DFT results

compound; space group; case; functional; remark; result; expt.
rhombohedral Co1 Ir1 Si3 V1; R3m, No. 160; superlattice period 1 + 1; mBEEF; doubtful: it includes the strain energy of another functional's geometry; E_form -0.43 eV atom⁻¹; -
trigonal K6 O1 S1 Se1; P3m1, No. 156; superlattice period 1 + 1; AM05; -; conduction-band effective mass 0.32 m0; -
monoclinic Nb5 Ta2 V5; P2/m, No. 10; superlattice period 1 + 1; AM05; -; DOS within ~0.4 eV of E_F 1.502 states/eV per atom; -
tetragonal Ba1 O1 Sn1 Sr2; P4/mmm, No. 123; -; PBEsol; -; cell volume per atom 28.2 Å³/atom; -
orthorhombic Au3 Ce2 Ga1 La2; Pmm2, No. 25; superlattice period 1 + 1; PBEsol; -; cell volume per atom 25.6 Å³/atom; -
tetragonal Si1 Ti2; P4/nmm, No. 129; -; r²SCAN; -; incompressibility 137 GPa; -
tetragonal Cd1 Ru2 Y3; P4/mmm, No. 123; -; PBEsol; -; E_form -0.34 eV atom⁻¹; -
monoclinic As1 In1 K1; C2/m, No. 12; -; HSE06; -; "ρ 4.041 g cm⁻³; avg. NN distance r_NN 2.920 Å; unit-cell parameter a 11.15 Å; unit-cell parameter b 4.344 Å; cell length c 7.902 Å; lattice angle β of the conventional cell 100.7 °"; -
Sc2AlGaN4; Pm; 1 + 1 superlattice; PBEsol; doubtful; reciprocal of the direction-averaged inverse hole effective mass 1.424 m0; -
tetragonal Co3 Ga1 Zr4; P4/mmm, No. 123; -; MACE-MPA-0 (machine-learned potential); -; "single-crystal elastic constant C44 29.18 GPa; frequency of the highest optical mode at Γ in the computed cell 199.2 cm^-1; Poisson's ratio from the Hill-averaged bulk and shear moduli 0.377; isotropic aggregate V_P 4.702 km/s; transverse elastic wave velocity in the polycrystal 2.087 km/s; θ_D from elastic constants 272.9 K"; -
tetragonal Co1 Mo2 Rh1; I4/mmm, No. 139; -; r²SCAN; -; cell volume per atom 13.6 Å³/atom; -
rock-salt SnTe; -; -; HSE06; -; "ρ 6.359 g cm⁻³; avg. NN distance r_NN 3.180 Å; unit-cell parameter a 6.360 Å; mean separation ⟨d⟩ between tin and its 6 closest neighbors 3.180 Å"; density = 6.45 g/cm³ (298 K), a = 6.318 Å
RbK2Cu3P2; R-3m; -; PBEsol; doubtful; conduction-band effective mass 0.39 m0; -
tetragonal Ge1 Mo2 Si1 Ti2; P4mm, No. 99; -; PBEsol; -; E_form -0.32 eV atom⁻¹; -
rock-salt KBr; Fm-3m; -; r²SCAN+D4; -; cell volume per atom 35.6 Å³/atom; volume = 35.94 Å³/atom (diffraction)
MnPtNi2; I-4m2; -; r²SCAN; not the ground state; net magnetization 1.40 μB/atom; -
HfCoB3; Cmcm; -; r²SCAN+rVV10; -; DOS within ~0.4 eV of E_F 0.203 states/eV per atom; -
hexagonal C2 Mo1 Ta1; P6̄m2, No. 187; superlattice period 2 + 2; PBEsol+DMFT; -; computed band gap 0.00 eV; -
orthorhombic Ag1 Au1 In2; Pmc2₁, No. 26; superlattice period 1 + 1; r²SCAN+SOC; -; DOS within ~0.4 eV of E_F 0.315 states/eV per atom; -
hexagonal C1 Hf1 Nb1 Se1; P6̄m2, No. 187; -; WC; doubtful: it includes the strain energy of another functional's geometry; E_form -1.00 eV atom⁻¹; -
monoclinic Ge4 N4 O1 S1; Cm, No. 8; -; MGGAC; doubtful; reciprocal of the direction-averaged inverse hole effective mass 2.065 m0; -
ZrNbAl; P4/nmm; -; PBEsol+SOC; -; DOS within ~0.4 eV of E_F 0.889 states/eV per atom; -
hexagonal Ag1 Si1 Y1; P6₃/mmc, No. 194; -; r²SCAN; -; E_form -0.61 eV atom⁻¹; -
hexagonal Ag1 In2; P6₃/mmc, No. 194; -; HSE12s; -; DOS within ~0.4 eV of E_F 0.293 states/eV per atom; -